At the HSE level, ZrV2C2 (Immm, orthorhombic) (on the lattice of ZrTa2C2) shows a calculated bandgap energy of 0.00 eV.
At the DSH level, alpha-WO3 (P4/ncc, tetragonal) shows a calculated bandgap energy of 3.01 eV. As measured, WO3 (P21/c) has a band gap of 2.75 eV.
According to HSE, Rb3ClBr2 (Immm, orthorhombic) has a calculated bandgap energy of 5.51 eV.
At the GW (G₀W₀@PBE) level, LiBiS2 (R-3m, rhombohedral) (+1.5% biaxial strain in the (0001) plane) shows a calculated bandgap energy of 1.89 eV.
At the HSE12 level, Pt2CuAl4 (P4/mmm) shows a calculated bandgap energy of 0.00 eV.
According to DD-RSH-CAM+SOC, Bi3InS6 (R3m, rhombohedral) has a calculated bandgap energy of 0.87 eV.
At the HSE level, SrNiF6 (R-3, rhombohedral) shows a calculated bandgap energy of 4.38 eV.
At the HSE level, RuAlCl6 (R-3m) (+1% uniaxial strain along [0001]) (remark: not the ground state) shows a calculated bandgap energy of 2.24 eV.
According to HSE, CuBOSe (Cc) (at 1.5 GPa) has a calculated bandgap energy of 2.31 eV.
At the r²SCAN level, BaMgIn2 (Fm-3m, cubic) shows a calculated bandgap energy of 0.00 eV.
According to vdW-DF-C09, Sn3Ge5 (P-4m2, tetragonal) (+1.5% biaxial strain in the (110) plane, other dimensions held) has a calculated bandgap energy of 0.00 eV.
According to r²SCAN, CoIn2 (P4/mmm, tetragonal) has a calculated bandgap energy of 0.00 eV.
At the HSEsol level, L12 CrPt3 shows a calculated bandgap energy of 0.00 eV.
At the HISS level, KCu2SbSe4 (I-42m, tetragonal) (remark: doubtful: it relaxed to a cell whose proportions differ from the given one's by over 8%) shows a calculated bandgap energy of 1.74 eV.
At the r²SCAN+SOC level, AlCu (Cm, monoclinic) shows a calculated bandgap energy of 0.00 eV. Experimentally, AlCu (C2/m) has a band gap of 0 eV (metallic, no gap).
At the r²SCAN+SOC level, fluorite-type AuIn2 shows a calculated bandgap energy of 0.00 eV. Experiment gives it a band gap of 0 eV (a metal, no gap).
According to GGA-PBEsol, Ga2Al3N5 (R3m, rhombohedral) (at 6 GPa) has a calculated bandgap energy of 3.00 eV. Experimentally, Ga2Al3N5 (alloy, P63mc) has a band gap of 5.0 eV (film, 10 K, band-edge photoluminescence peak).
According to HSEsol, SbBN2 (P-4m2, tetragonal) has a calculated bandgap energy of 0.00 eV.
According to HSE, SnS2 (I-42d) has a calculated bandgap energy of 3.02 eV. When SnS2 (phase not stated) is measured, the band gap is 2.18 eV (bulk).
According to r²SCANh, Al8P4As3Sb (P3m1, trigonal) has a calculated bandgap energy of 1.12 eV.
At the vdW-DF-cx level, Ga4NP2As (I-42m, tetragonal) shows a calculated bandgap energy of 0.72 eV.
According to HSE, K3AuS2 (R-3c, rhombohedral) has a calculated bandgap energy of 3.50 eV.
At the GGA-PBEsol level, Ca2STe (R-3m) shows a calculated bandgap energy of 1.13 eV.
At the HSE level, RbK2OCl (P4/mbm, tetragonal) shows a calculated bandgap energy of 2.20 eV.